Calculated properties

We ran r²SCAN on Ta<sub>2</sub>Ti<sub>2</sub>C<sub>3</sub> [C2/m, monoclinic] and found that its calculated density is 9.82 g/cm^3, its E<sub>hull</sub> (compound itself excluded from the hull) is 50 meV atom⁻¹, its cohesive energy of the solid is 7.72 eV per atom and its density of states at the Fermi level is 0.29 per eV per atom.
When Ga<sub>3</sub>Pd<sub>4</sub>Sm<sub>2</sub> [Cmce, orthorhombic] is calculated with GGA-PBEsol, the ρ(300 K) for 8 nm × 8 nm wire is 109.7 μΩ cm.
We ran HSE on Sc<sub>3</sub>LaS<sub>6</sub> [P2<sub>1</sub>/m, monoclinic] and found that its theoretical band gap is 1.42 eV.
When the (201) surface plane of ZnRh<sub>4</sub>Si<sub>2</sub> [P4/mmm, tetragonal] is calculated with r²SCAN, the surface energy per unit area is 2.04 J m-2.
We ran r²SCAN with independent particles and HSE06's gap on PbRbIO<sub>6</sub> [P6<sub>3</sub>22, hexagonal] and found that its V<sub>d</sub> is 23.7, its polarization anisotropy of the absorption onset is 0.00 eV, its ε<sub>∞</sub> (IPA) is 3.20, its maximum theoretical power conversion efficiency (PCE) of a solar absorber layer 500 nm thick is 0.6 % and its α at λ = 589 nm is 0.00 per μm.
When In<sub>3</sub>Ag<sub>3</sub>Mg [R3m, rhombohedral] is calculated with Meep, on r²SCAN, the WGP extinction ratio at 365 nm is 24.0 dB and the pass-axis transmittance of the wire grid at 365 nm is 75 %.
We ran r²SCAN+D4 on Zr3Se [P42/n] and found that its spectral width of the hyperbolic region is 0.00 eV, its chroma √(a*² + b*²) is 2, its CIELAB L* is 80, its a* value is 0.00, its b* color value (+ yellow, − blue) is 2 and its smallest principal value of ħω_p is 1.43 eV.
When AlLa<sub>3</sub>O [Pm-3m, cubic] is calculated with r²SCAN, the heat of formation is -1.46 eV per atom.
We ran r²SCAN+DMFT at 600 K with no U on the anions on InTi<sub>2</sub>N MAX phase and found that its DMFT optical conductivity integrated up to 0.5 eV, normalized to the band-structure value is 100 %, its DMFT-calculated visible light transmission (VLT) through a 10 nm metal layer is 25 %, its DMFT solar absorptance of a flat surface is 45 %, its DMFT-calculated linear absorption coefficient for 5000 nm light is 28.6 per μm, its R(5000 nm) from DMFT is 88 % and its band gap in the paramagnetic state (DMFT optics) is 0.0 eV. In the lab, InTi2N (P63/mmc) shows a band gap of 0 eV (Cr2AlC type, a metal, no gap).
We ran r²SCAN on BaHgS2 [Pmc21] and found that its lattice thermal conductivity along the most conductive direction at room temperature (BTE, r2SCAN) is 1.26 W/mK and its relative increase in r²SCAN κ<sub>lat</sub> at room temperature on removing phonon-isotope scattering is 0.5 %.
When NiAu2GeO4 [P2/c] (temperature: 300) is calculated with r²SCAN+U (remark: without scattering by spins), the largest eigenvalue of κ<sub>lat</sub> (r2SCAN+U, phonon BTE, T = 300 K) is 20.35 W/mK, the κ<sub>l</sub>,avg (300 K, isotopically pure, BTE, r²SCAN+U) is 15.41 W/mK, the lattice thermal conductivity along the a axis at room temperature from the Boltzmann transport equation with r2SCAN+U is 19.63 W/mK, the b-axis κ<sub>L</sub> at room temperature from the phonon BTE with r2SCAN+U is 11.84 W/mK and the lattice thermal conductivity along the c axis at room temperature (BTE, r2SCAN+U) is 13.42 W/mK.
When Ta<sub>2</sub>Si (ditantalum silicide) [I4/mcm, tetragonal] is calculated with r²SCAN, the r2SCAN logarithmically averaged phonon energy ħω_log is 15.3 meV, the London magnetic penetration depth of the defect-free crystal from r2SCAN is 64 nm, the r2SCAN superconducting coherence length in the clean limit is 1465 nm and the λ⟨ω²⟩ (r2SCAN) is 147 meV².
When ErAsSe [Pnma, orthorhombic] is calculated with r²SCAN+rVV10, the G is 59 GPa and the Young's modulus (Y) is 143 GPa.
When the (111) surface plane of Ga<sub>3</sub>CuSc<sub>2</sub> [Pmm2, orthorhombic] is calculated with r²SCAN, the surface energy per unit area is 1.22 J m-2.
When double perovskite Ba2MnMoO6 [Fm-3m] is calculated with r²SCAN, the cell volume per atom is 13.7 A^3/atom. Measurements on Ba2MnMoO6 (Fm-3m) find a volume of 13.69 Å³/atom (diffraction).
We ran r²SCAN with the gap of HSE06, with independent particles on Nb<sub>4</sub>Cu<sub>2</sub>O<sub>11</sub> [Cc, monoclinic] (gap: HSE06, wavelength: 2000, pitch: 900, height: 1000) and found that its film refractive index at 2000 nm is 2.46 and its k<sub>film</sub>(2000 nm) is 0.00.